Crystal & Space group & lab value & Theory & Result \\
\hline
BiPdLa & P6$_3$mc & BiPdLa (F-43m): band gap 0.05 eV (polycrystal, thermal activation of resistivity above room temperature) & r2SCAN+rVV10 & theoretical electronic band gap 0.00 eV \\
TaNbS4 & Pm & - & optB86b-vdW & total magnetic moment per atom 0.00 μB/atom \\
V2Ru4SiAs & P4/mmm & - & r2SCAN & bulk modulus B$_0$ 253 GPa \\
AlAgGeSe$_4$ & I-4 & - & HSEsol & total magnetic moment per atom 0.00 μB/atom \\
ScAlSe3 & R3m & - & r2SCAN+rVV10 & E$_{form}$ -1.46 eV atom⁻¹ \\
VRbF$_3$ & R-3m & - & r2SCAN+rVV10 & E$_{form}$ -3.09 eV atom⁻¹ \\
tetragonal anhydrous beryllium sulfate & - & - & PBE & total magnetic moment per atom 0.00 μB/atom \\
Ir$_4$Ni$_2$WTi & Amm2 & - & r2SCAN & V/N 13.5 Å³/atom \\
IrInS & Pmn2$_1$ & - & r2SCAN & bulk modulus B$_0$ 122 GPa \\
scheelite-type ZnCaF$_4$ & - & - & r2SCAN0 & E$_{form}$ -3.52 eV atom⁻¹ \\
BaSF & C2/m & - & r2SCAN+rVV10 & total magnetic moment per atom 0.00 μB/atom \\
CsAsO$_3$ & C222$_1$ & - & PET-MAD, harmonic (on a structure that the potential relaxed and DFT didn't) & lowest Γ-point optical phonon frequency from a machine-learned potential (negative if imaginary) 19 cm⁻¹; maximum phonon frequency at Γ from a machine-learned interatomic potential (no NAC) 933 cm⁻¹; minimum phonon frequency over cell-doubling q-points with a machine-learned interatomic potential (negative values denote imaginary frequencies) -20 cm⁻¹; largest imaginary phonon frequency from a machine-learning potential (given as negative, 0 if none) -20 cm⁻¹; highest phonon frequency from a machine-learned interatomic potential 963 cm⁻¹ \\